Calculated properties

* ordered Hg0.75Zn0.25S [I-42m]: GAM energy of formation -0.13 eV/atom
* Rb2NbMnF6 [Fm-3m]: SCAN+rVV10 energy of formation -2.84 eV/atom
* InPt2Te3 [P-3m1]: r²SCAN energy of formation -0.27 eV/atom
* CuInS2 (copper indium sulfide) [R3m]: TM (remark: doubtful: it includes the strain energy of another functional's geometry) energy of formation -0.41 eV/atom; vs experiment: CuInS2 (I-42d): formation enthalpy = -221.7 kJ/mol, or -0.5744 eV/atom